DFT results

formula, space group, case, method, remark, result, expt.
B2 MgAg, Pm-3m, -, DFT (r2SCAN), -, volume 17.9 Å³ per atom, volume = 17.64 Å³/atom (diffraction)
InGa4P5, I-4m2, -, revPBE+D3(BJ), -, electron effective mass m* 0.15 m_e, -
Fe2CoPd, P4/mmm, +1.6% uniaxial strain along [100], DFT (PBE), -, c lattice constant 6.671 Å; theoretical density 9.010 g/cm³; mean NN distance 2.517 Å; shortest Fe nearest-neighbour distance 2.460 Å; largest Fe–ligand distance in the first coordination shell 2.982 Å; mean lateral strain ε_lat -0.499 %, -
Pt4Co2Ge3, Amm2, -, DFT (PBE), -, magnetic moment 0.17 μ_B/atom, -
quartz (SiO2), P3221, -, BKS (force field), -, volume 12.7 Å³ per atom, volume = 12.56 Å³/atom (diffraction)
PdCo3GeSi3, R3, +2% biaxial strain in the (0001) plane, vdW-DF-C09, -, computed energy gap 0.00 eV, -
PbAl2ZrO6, R32, -, rSCAN, doubtful: it includes the strain energy of another functional's geometry, ΔE_f -2.89 eV per atom, -
ZrSSe, -, "freestanding sheet, +1% biaxial strain in its plane", DFT (PBEsol), -, "harmonic average of the effective mass of holes over crystal directions 0.196 m_e; energy difference ΔE with respect to the unstrained lattice 1.704 meV atom⁻¹; average in-plane stress σ_2D (+ tensile, − compressive) 0.847 N/m", -
ordered Si0.5Ge0.5, Pmma, -, AM05, -, lowest zone-centre optic mode frequency (negative when imaginary) 100.1 1/cm, -
ordered Sn0.5Ge0.5, P63mc, at 1 GPa, PET-OMat-S (machine-learned potential), -, volume 29.4 Å³ per atom, -
ordered Mg0.5Zn0.5O, P3m1, -, PBE+D3(BJ), -, ΔE_f -2.03 eV per atom, -
CoF2, P42/mnm, -, DFT (PBE), -, volume 12.0 Å³ per atom, volume = 11.68 Å³/atom (diffraction)
HfPbO4, Cmmm, -, GW (G₀W₀@PBE), -, computed energy gap 1.73 eV, -
NaCuGaS3, Imm2, -, WC, -, computed energy gap 0.00 eV, -
ordered BiSbSe1.5Te1.5, Pm, -1.5% biaxial strain in the (001) plane, PBE+D3(BJ), -, energy difference ΔE with respect to the unstrained lattice 3.117 meV atom⁻¹; average of the two in-plane principal stresses (tension taken as positive) -1.117 GPa, -
InAlBN3, Cm, -, PET-OMAD-S+D3(BJ) (machine-learned potential), -, lowest zone-centre optic mode frequency (negative when imaginary) 167.8 1/cm, -
cubic perovskite PbSnO3, -, -, DFT (PBEsol), without LO-TO splitting, highest Γ-point phonon frequency 677 1/cm, -
ordered In0.6Al0.4As, Cm, -0.75% biaxial strain in the (001) plane, DFT (r2SCAN), -, lattice parameter along the a axis 13.78 Å; unit cell dimension b 4.158 Å; c lattice constant 10.29 Å; theoretical density 4.972 g/cm³; mean NN distance 2.521 Å; shortest In nearest-neighbour distance 2.610 Å, -
NbWSe4, P-6m2, -, DFT (LDA), -, density of states within about 0.2 eV of the Fermi energy 0.461 states/eV per atom, -
TaFeGe, Pnma, -, DFT (PBE), -, magnetic moment 0.00 μ_B/atom, -
InTe, Fm-3m, at 1 GPa, PET-OMat-S (machine-learned potential), -, volume 30.5 Å³ per atom, InTe (Fm-3m) at ambient pressure: volume = 29.22 Å³/atom (diffraction)
CsGeI3, R3m, -, DFT (PBEsol), -, volume 41.5 Å³ per atom, "volume = 42.79 Å³/atom (293 K, diffraction)"
Co2Ru3Si10, I4/mmm, -, SevenNet-l3i5 (machine-learned potential), doubtful: it relaxed to a cell whose proportions differ from the given one's by over 8%; without LO-TO splitting, highest Γ-point phonon frequency 414 1/cm, -
Sn2S3Se, Cm, Cm order with 38% unlike pairs, r²SCAN+rVV10, -, volume 23.9 Å³ per atom, -
VPt2S6, -, "sheet, on the lattice of VPt2Se6", DFT (PBE), -, mean NN distance 2.428 Å; geometric thickness (center to center of the outermost atoms) 2.509 Å; average distance from the S site to its 3 nearest neighbors 2.432 Å, -
Sn3GeS8, -, "sheet, +3% uniaxial strain along a shortest lattice vector, other dimensions held", DFT (PBEsol), -, ionization potential (IP) 6.73 eV, -
Ag5NiSn2, Pm, +0.5% biaxial strain in the (100) plane, SevenNet-0 (machine-learned potential), -, energy difference ΔE with respect to the unstrained lattice 0.140 meV atom⁻¹; average of the two in-plane principal stresses (tension taken as positive) 0.233 GPa, -
ZnTe, P3m1, -, DFT (PBE), -, volume 29.3 Å³ per atom, ZnTe (F-43m): volume = 28.08 Å³/atom (diffraction)
ZnGeI4, -, freestanding sheet, hybrid DFT (HSE06), -, computed energy gap 2.41 eV, -
LaNbO4, Pmc21, -, DFT (PBE), -, harmonic average of the effective mass of holes over crystal directions 1.349 m_e, -
cubic perovskite CsSnBr3, -, -1.2% biaxial strain in the (111) plane, WC, doubtful: the gap is so narrow that the bands may be crossed or inverted, computed minimum direct energy gap 0.121 eV, -
Pb3ZrHfSnO9, Pm, -0.5% uniaxial strain along [100], PET-OMat-S (machine-learned potential), -, volume 14.6 Å³ per atom, -